compound  space group  case  functional  remark  result  experiment
RuIr₃O₈  Immm, #71  -  r2SCAN meta-GGA  -  theoretical density 10.55 g/cm^3; energy relative to the most stable decomposition products -1 meV atom⁻¹; atomization energy per atom 5.22 eV/atom; total DOS at the Fermi energy 0.42 per eV per atom  -
Co₂Zn₃Sb₄  C2/c, #15  -  r2SCAN+rVV10  -  formation energy per atom -0.04 eV/atom  -
AuGaSiO₅  Pmma, #51  -  r2SCAN+rVV10  -  calculated direct band gap 2.58 eV  -
Ge₂NbO₆  C2/m, #12  -  r2SCAN meta-GGA  -  formation energy per atom -2.14 eV/atom  -
ScCr₂Zn  P4/nmm, #129  compare: mixture  PBEsol against the same mixture relaxed again  -  PBEsol energy relative to the mixture of competing phases 155 meV atom⁻¹  -
Mg2Nb3W5  R-3m  -  r2SCAN meta-GGA  -  mean atomic volume 17.0 Å3/atom  -
Ga2RuO7  P-1  -  r2SCAN+rVV10  -  formation energy per atom -1.39 eV/atom  -
Fe₃CoCuAl₅  Pm, #6  -  r2SCAN meta-GGA  the magnetic order is undecided  net magnetic moment μ 0.05 μB per atom  -
La₅Cr₅O₁₄  Pmc2₁, #26  -  r2SCAN+U  -  incompressibility 174 GPa  -
Mn₂GeTaSe₆  P-1, #2  -  r2SCAN+rVV10  -  theoretical density 6.12 g/cm^3; energy relative to the most stable decomposition products 34 meV atom⁻¹; atomization energy per atom 4.26 eV/atom; total DOS at the Fermi energy 0.09 per eV per atom  -
ZnAl₂TaS₆  R-3m, #166  -  r2SCAN+rVV10  -  maximum atomic magnetic moment μ_max 0.19 Bohr magnetons; magnetisation μ0M 0.02 T; absolute spin polarisation at the Fermi level 4 %; min(E_non-FM) − EFM 4 meV per magnetic atom  -
LiLa₃HfTiO₉  P-1, #2  -  r2SCAN meta-GGA  -  calculated direct band gap 4.00 eV  -
Hg₄SiO₄  P1, #1  -  r2SCAN+rVV10  -  mean atomic volume 17.3 Å3/atom  -
calcium telluride (CaTe)  P6₃/mmc, #194  -  r2SCAN meta-GGA  -  incompressibility 40 GPa  CaTe (rocksalt, Fm-3m): bulk modulus = 41.8 GPa
MnCoAl₂ (100) surface  I4/mmm, #139  -  r2SCAN meta-GGA  -  specific surface energy 1.94 J m⁻²  -
murdochite (PbCu₆O₈)  -  -  r2SCAN+U+rVV10  -  incompressibility 144 GPa  -
La₂ThSi₃O₁₁  Pn-3, #201  -  r2SCAN meta-GGA  -  shear modulus G 89 GPa; modulus of elasticity 229 GPa  -
Cr3ZnB  Cmcm  -  r2SCAN meta-GGA  -  formation energy per atom -0.09 eV/atom  -
MnHfN₂  P2/c, #13  -  r2SCAN meta-GGA  -  mean atomic volume 11.5 Å3/atom  -
potassium ferrite (KFeO₂)  R3, #146  -  HSE06 hybrid DFT  -  maximum atomic magnetic moment μ_max 3.75 Bohr magnetons; magnetisation μ0M 0.00 T; min(E_non-FM) − EFM -251 meV per magnetic atom  KFeO2 (Pbca): ordered moment = 3.91 μB (for Fe)
MoAl₅ (10-11) surface  P6₃22, #182  -  r2SCAN meta-GGA  -  E_vac − EF 4.28 eV  -
KGaTe₂  I-42d, #122  -  r2SCANh  -  formation energy per atom -0.84 eV/atom  -
Pt4Si  Pmma  -  r2SCAN meta-GGA  the magnetic order is undecided  net magnetic moment μ 0.05 μB per atom  -
K8Ag2MoS8  P2/c  -  HSE06 hybrid DFT  -  calculated band gap 1.27 eV  -
AcCuO₃  Pm-3m, #221  -  r2SCAN meta-GGA  -  incompressibility 184 GPa  -
LiMnF₄  P2₁/c, #14  -  r2SCAN+U  the magnetic order is undecided  maximum atomic magnetic moment μ_max 3.28 Bohr magnetons; magnetisation μ0M 0.71 T; min(E_non-FM) − EFM 0.0 meV per magnetic atom  -
Nb3Cr2In  P-1  -  r2SCAN meta-GGA  -  maximum atomic magnetic moment μ_max 2.51 Bohr magnetons; min(E_non-FM) − EFM -264 meV per magnetic atom  -
Ti6CuGa  Pmna  -  r2SCAN meta-GGA  -  calculated band gap 0.00 eV  -
LiFeGe  P21/m  -  r2SCAN meta-GGA  -  net magnetic moment μ 0.00 μB per atom  -
hafnium oxide (HfO₂)  Pca2₁, #29  -  r2SCAN meta-GGA  -  mean atomic volume 11.1 Å3/atom  HfO2 (P21/c): volume = 11.53 Å³/atom (diffraction)
Cs2CaCl4  I4/mmm  -  r2SCAN0  -  calculated direct band gap 7.62 eV; calculated band gap in the presence of spin-orbit coupling 7.50 eV; theoretical density 2.98 g/cm^3; energy relative to the most stable decomposition products -1 meV atom⁻¹  -
HfSe  P63/mmc  -  r2SCAN+rVV10  -  shear modulus G 81 GPa; modulus of elasticity 200 GPa  -